First-principles data

| crystal | symmetry | case | functional | remark | result | experimental value |
|---|---|---|---|---|---|---|
| hexagonal CrNiP | #189 | neutral antisite nickel on the chromium sublattice, 27-atom cell, from the pure elements | mBEEF | doubtful: it includes the strain energy of another functional's geometry | formation energy 0.17 eV | - |
| orthorhombic ordered Ta0.1875Nb0.8125 | #38 | neutral antisite niobium on the tantalum sublattice (next to 6 Nb and 2 Ta), 32-atom cell, Ta-rich | DFT-r2SCAN | - | formation energy -0.02 eV | - |
| (001) monoclinic Pd3PtGe2 surface | #15 | 3.8 Å film | DFT-r2SCAN | - | surface energy 1.23 J/m² | - |
| tetragonal Mg2WPd9 | #123 | tin atom occupying a magnesium lattice site, 1 in 8 | DFT-PBEsol | - | density of states within about 0.4 eV of the Fermi level 0.610 states/eV per atom | - |
| (001) tetragonal Zr8Au surface | #139 | 8.4 Å film | EAM (force field) | - | surface energy 1.30 J/m² | - |
| tetragonal Y2AgCu4Ga3 | #115 | neutral antisite gallium on the yttrium sublattice, 30-atom cell | BEEF-vdW | - | density of states within about 0.4 eV of the Fermi level 0.507 states/eV per atom | - |
| CsRbPb2Bi2 | Imm2 | (010) surface, 7.0 Å film | DFT-r2SCAN | - | electron affinity 2.57 eV | - |
| tetragonal Zr3Pt4Sb4 | #121 | neutral missing zirconium atom (site 1 of 2), 33-atom cell, from the pure elements | DFT-PBEsol | - | formation energy 4.74 eV | - |
| monoclinic Ag2HgGeS3Se | #8 | - | DFT-PBEsol | - | lowest optical phonon at the zone centre (negative if imaginary) 21.40 cm⁻¹ | - |
| Cu6HfZr2As6 | P-31m | - | PET-OMAD-S (machine-learned potential) | - | highest zone-centre vibration of the computed cell 262.2 cm⁻¹; energy of mixing from Cu2HfAs2 and Cu2ZrAs2 in the P-3m1 structure 0.122 meV/atom | - |
| (100) tetragonal CaNi2Ga2 surface | #139 | 4.1 Å film | DFT-HSE06 | doubtful | density of states within about 0.2 eV of the Fermi level 0.293 states/eV per atom | - |
| rhombohedral ordered Hf0.75Zr0.25SeH2 | #160 | - | AM05 | - | volume 11.7 Å³ per atom | - |
| tetragonal Y5Ir4In | #123 | neutral missing yttrium atom (4-fold site), 40-atom cell, from the pure elements | DFT-PBEsol | - | formation energy 3.26 eV | - |
| monoclinic potassium hexabromoosmate | #12 | - | HSE12 | - | largest spin moment on one atom 1.522 μB | - |
| Y4Co4Ga | C2/m | - | DFT-PBEsol | - | lattice constant a 10.02 Å; lattice constant b 4.012 Å; lattice constant c 8.745 Å; density 6.668 g/cm³; mean distance to the nearest neighbour 2.532 Å; β of the conventional cell 110.6 ° | a = 10.233, b = 4.115, c = 8.811 Å (single-crystal and powder diffraction, on the paper's own axes) |
| Ga5P2As2Sb | C2 | (100) surface, 8.9 Å film | MACE-MPA-0+D3(BJ) (machine-learned potential) | - | surface energy 1.07 J/m² | - |
| monoclinic PdAuBi4 | #14 | - | DFT-r2SCAN | - | density of states within about 0.4 eV of the Fermi level 0.451 states/eV per atom | - |
| (100) tetragonal CoPtNi2 surface | #139 | 3.6 Å film | DFT-HSE06 | - | work function 4.59 eV | - |
| tetragonal SrRhAl4Si2 | #123 | silver atom occupying a rhodium lattice site, 12.5% Ag | DFT-r2SCAN | - | lattice constant a 4.225 Å; lattice constant c 8.288 Å; mean distance from the doped site to its 8 nearest neighbours 2.619 Å; change in volume per atom 0.706 % | - |
| orthorhombic K4Ag3AuC8 | #69 | - | SevenNet-0 (machine-learned potential) | - | formation energy 0.26 eV per atom | - |
| NaZnP | P63/mmc | Ga substituting for Zn, 1 in 8 | DFT-PBEsol | - | substitution energy 0.98 eV | - |
| trigonal Pb5CdS6 | #164 | neutral antisite lead on the sulfur sublattice (site 2 of 3), 36-atom cell | DFT-PBEsol | doubtful: the moment doesn't fit the electron count, so bands are partly filled on this k-mesh | net spin moment of the cell 0.753 μB; largest spin moment on one atom 0.148 μB | - |
| hexagonal SrNi2Ga9 | #191 | lead atom occupying a gallium lattice site (2-fold site), 1 in 18 | DFT-HSE06 | - | density of states within about 0.4 eV of the Fermi level 0.303 states/eV per atom | - |
| monoclinic LiCrBr4 | #10 | - | DFT-HSE06 | - | net magnetic moment 0.50 μB per atom | - |